First-principles data

| crystal | symmetry | system | theory | remark | result | experimental value |
|---|---|---|---|---|---|---|
| CdZn₃Ge₂O₈ | No. 166 | lattice parameters set to CdZn₃Sn₂O₈ values | AM05 | - | theoretical band gap 0.58 eV | - |
| silver cyanide | No. 160 | - | HSE06+D3 | - | lowest optical phonon at the zone centre (negative if imaginary) 146.1 cm⁻¹ | - |
| silver tetracyanoborate | No. 215 | - | ωB97X | - | volume 19.5 Å³/atom | - |
| awaruite (Ni₃Fe) | - | (001) in-plane biaxial strain of +1.2% | r2SCAN | - | density of states within about 0.2 eV of the Fermi level 0.593 states/eV per atom; mean Fermi velocity 3.849 10⁵ m/s; spin polarisation near the Fermi level -54.73 %; largest spin moment on one atom 3.225 μB; energy relative to the unstrained cell 2.724 meV/atom; mean in-plane stress, positive in tension 3.221 GPa | unstrained Ni3Fe (Pm-3m): ordered moment 2.97 μB (for Fe, neutron diffraction) |
| HfMgAl₂ | No. 123 | - | HSE06 | - | elastic Debye temperature 440.9 K | - |
| ZnAsS₃ | No. 12 | - | LDA | without LO-TO splitting | highest zone-center phonon 412 cm-1 | - |
| manganese diantimonide | No. 140 | - | HSE06 | - | formation energy -0.01 eV/atom | - |
| CaZnSi | No. 109 | - | r2SCAN | - | formation energy -0.46 eV/atom | - |
| MgCuZn₂ | No. 65 | - | MACE-MPA-0 (machine-learned potential) | - | volume 15.0 Å³/atom | - |
| SrTlGaP2 | C2/m | - | LDA | doubtful: it includes the strain energy of another functional's geometry | formation energy -0.54 eV/atom | - |
| tetragonal barium titanate | - | (110) in-plane biaxial strain of -2.4% | PBEsol | without LO-TO splitting | highest zone-center phonon 503 cm-1 | unstrained BaTiO3 (P4mm): highest zone-centre phonon 515 cm⁻¹ (single crystal, Raman) |
| Al3P2As | I-4m2 | - | GFN1-xTB (tight binding) | without LO-TO splitting | highest zone-center phonon 406 cm-1 | - |
| CoPt₂Ni | No. 10 | (001) in-plane biaxial strain of +1.2% | HSE06 | without LO-TO splitting | highest zone-center phonon 236 cm-1 | - |
| anatase titanium dioxide | No. 141 | +1.5% axial strain in the [100] direction | PET-MAD-S 1.6+D3(BJ) (machine-learned potential) | - | volume 11.3 Å³/atom | unstrained TiO2 (I41/amd): volume 11.37 Å³/atom (298 K, diffraction) |
| MgCu₂S₂ | No. 164 | - | PET-OMAD-S (machine-learned potential) | - | formation energy -0.66 eV/atom | - |
| CrCo₂In | No. 139 | - | PBEsol+DMFT | - | theoretical band gap 0.00 eV | - |
| LuFeNO | No. 123 | - | r2SCAN | - | lowest optical phonon at the zone centre (negative if imaginary) 70.42 cm⁻¹ | - |
| Ga₈N₅P₃ | No. 156 | - | PET-OMat-S (machine-learned potential) | - | volume 14.8 Å³/atom | - |
| anti-PbCl2-type rubidium telluride | - | - | r2SCAN+D3(BJ) | doubtful: it includes the strain energy of another functional's geometry | formation energy -1.22 eV/atom | - |
| Hf₂GaGe₃ | No. 166 | - | r2SCAN | - | density 10.02 g/cm³; mean distance to the nearest neighbour 2.684 Å; lattice constant a 5.517 Å; lattice constant c 12.16 Å; mean distance from the Ge site to its 6 nearest neighbours 2.698 Å | - |
| ordered In₀.₅Al₀.₅P | No. 115 | - | PBEsol+D3(BJ)-ATM+SOC | - | theoretical smallest direct gap 1.275 eV | In0.5Al0.5P (zincblende random alloy, F-43m): smallest direct gap 2.6 eV (film, low-temperature optical absorption) |
| MgTiPtZn | F-43m | - | HSE06 | - | bulk modulus 131 GPa | - |
| Fe₃In | No. 221 | - | HISS | - | density of states within about 0.2 eV of the Fermi level 0.651 states/eV per atom; spin polarisation near the Fermi level -64.65 %; largest spin moment on one atom 3.118 μB | - |
| AlBN₂ | No. 115 | -4.5% axial strain in the [100] direction | LDA | - | theoretical band gap 1.99 eV | - |
| ZrMo2O8 | Pmn21 | -1.6% biaxial strain in the (001) plane | PBEsol | - | mean electronic relative permittivity 3.800; long-wavelength refractive index (mean over directions) 1.949 | - |
| La₃FeSn | No. 99 | - | PBEsol | - | volume 27.5 Å³/atom | - |
| BaZn₃Al₄ | No. 123 | - | vdW-DF3-opt1 | - | volume 19.9 Å³/atom | - |
| ZnBiI | No. 63 | +0.8% axial strain in the [001] direction | r2SCAN+D3(BJ) | - | longest distance from Zn to its first shell of neighbours 2.695 Å; mean transverse strain -0.323 % | - |
| CsCl-type TlY | - | - | PBEsol | - | theoretical band gap 0.00 eV | - |
| Au₃Ag₄ | No. 71 | +1.2% axial strain in the [010] direction | PBEsol | without LO-TO splitting | highest zone-center phonon 161 cm-1 | - |
| BeSnSSe | No. 156 | - | PBEsol | - | density 4.205 g/cm³; mean distance to the nearest neighbour 2.362 Å; lattice constant a 3.584 Å; lattice constant c 8.473 Å; mean distance from the Sn site to its 4 nearest neighbours 2.898 Å | - |
| TiVNi₆ | No. 65 | - | r2SCAN | - | lowest optical phonon at the zone centre (negative if imaginary) 136.3 cm⁻¹ | - |